How well do first-principles methods describe solid hydrogen peroxide (HO)?

Density. Calculations give 1.823 g/cm³ with HSE06+D3 and 1.86 g/cm³ with DFT-r2SCAN. In the lab it is 1.6434 g/cm³ (solid, 268.7 K).

Volume. Calculations give 7.41 Å³/atom with r2SCAN+D3(BJ), 7.78 Å³/atom with PET-OMat-S+D3(BJ) (machine-learned potential), 7.6 Å³/atom with DFT-r2SCAN, 8.813 Å³/atom with MACE-MPA-0+D3(BJ) (machine-learned potential), 6.292 Å³/atom with DFT (LDA), 7.079 Å³/atom with vdW-DF-cx, 7.602 Å³/atom with rVV10 and 7.729 Å³/atom with HSE06+D3. Experiment gives 8.24 Å³/atom (diffraction).

Cohesive energy. Calculations give 3.11 eV/atom with DFT-r2SCAN. Measurements give 2.9044 eV per atom (tetragonal, 0 K).

Lattice constant c. Calculations give 7.617 Å with HSE06+D3. Measurements give 8 Å (tetragonal, below -0.9 C).